formula & space group & functional & remark & heat of formation [eV/atom] & experiment \\
\hline
HfIr2Si2 & I4/mmm & MACE-MPA-0 (machine-learned potential) & - & -0.87 & - \\
YCuAg$_{3}$Zn$_{2}$ & Fmm2 & PBEsol & - & -0.20 & - \\
Sn$_{2}$Zn$_{2}$Se$_{3}$Te & C2 & vdW-DF & doubtful: it relaxed to a cell whose proportions differ from the given one's by over 8% & -0.47 & - \\
CaScSe$_{2}$ & P4/mmm & HSE06 & doubtful: it includes the strain energy of another functional's geometry & -1.89 & - \\
Zn$_{3}$Si & Cmmm & PBEsol & - & 0.14 & - \\
WNi2Pt2 & C2/m & SCAN & doubtful: it includes the strain energy of another functional's geometry & -0.28 & - \\
YAu$_{2}$Ga$_{3}$ & P6/mmm & HSE06 & doubtful: it includes the strain energy of another functional's geometry & -0.48 & - \\
TiTa$_{2}$Cr & P4/mmm & r²SCAN & - & 0.11 & - \\
Pt$_{2}$AuCu & P4mm & r²SCAN & - & -0.06 & - \\
Sr$_{2}$CaPd$_{3}$Si$_{6}$ & C2/m & HSE06 & - & -0.64 & - \\
Co2MnSn & Fm-3m & PBEsol & - & -0.11 & formation enthalpy -62.41 kJ/mol (powder, 298 K, high-temperature direct synthesis calorimetry) \\
TaTi5C3N3 & P4mm & LDA & - & -1.51 & - \\
ZrTiNbN3 & P312 & HSE06 & - & -1.30 & - \\
WGaO4F & P4/nmm & PBEsol & - & -2.15 & - \\
LiIrTe$_{2}$ & P$\bar{3}$m1 & HSE06 & - & -0.70 & - \\
Ta$_{3}$Nb$_{3}$Ir$_{2}$ & R32 & WC & doubtful: it includes the strain energy of another functional's geometry & -0.45 & - \\
K$_{4}$SSe & R$\bar{3}$m & PBEsol & - & -1.08 & - \\
ZrHfSn & P4/nmm & SCAN & doubtful: it includes the strain energy of another functional's geometry & -0.52 & - \\
YAu2Si2 & I4/mmm & PBEsol & - & -0.65 & - \\
AgCuAl$_{2}$Te$_{4}$ & I$\bar{4}$2m & LDA & - & -0.31 & - \\
NbMoCuAl$_{5}$ & Pmm2 & PBEsol & - & -0.31 & - \\
Zn$_{2}$OS & Cm & r²SCAN & - & -1.23 & - \\
Ba$_{2}$TlNbO$_{6}$ & Fm$\bar{3}$m & PBEsol & - & -2.48 & - \\
TlAl$_{3}$P$_{4}$ & P3m1 & SG4 & - & -0.28 & - \\
Pb3SSe2 & C2/c & HSE06 & doubtful: it includes the strain energy of another functional's geometry & -0.59 & - \\
FePTe & P2$_{1}$/c & HSE06 & - & -0.09 & - \\
Sn4Si3GeSe12 & P1 & LDA & doubtful: it includes the strain energy of another functional's geometry & -0.36 & - \\
FeCo$_{2}$Pt$_{6}$Ni$_{3}$ & C2/m & SevenNet-0 (machine-learned potential) & - & -0.10 & - \\
Hf$_{3}$RuCd$_{2}$ & P4/mmm & vdW-DF & - & -0.24 & - \\
silicon phosphide & R3m & RPA@r2SCAN & - & -0.17 & SiP (Cmc21): formation enthalpy -61.9 kJ/mol (298 K) \\
Ag$_{2}$GaAlS$_{4}$ & I$\bar{4}$ & TPSS & doubtful: it includes the strain energy of another functional's geometry & -0.61 & - \\
Zr$_{2}$B & R$\bar{3}$m & vdW-DF3-opt2 & - & -0.49 & - \\